First-principles data

Within DFT (PBE), MoAl<sub>5</sub> intermetallic (P6<sub>3</sub>22) is found to have an average volume per atom of 15 Å3/atom. Experiment gives it a volume of 15.43 Å³/atom (diffraction).

Within PBE+D3, GaAlNSb (Pmm2) is found to have a density of states within about 0.2 eV of the Fermi energy of 0.307 states/eV per atom and a ⟨v<sub>F</sub>⟩ of 7.564 10⁵ m/s.

Hf3Zr2S10 (C2/m) (+2% uniaxial strain along [010]) was studied in HSE06@PBE, where its theoretical direct band gap equals 1.869 eV.

Within DFT-LDA, TaNbO<sub>5</sub> (tantalum niobium oxide) (Pm) (remark: doubtful) is found to have a unit-cell edge length b of 3.835 Å and an average distance from each atom to its closest neighbor of 1.913 Å.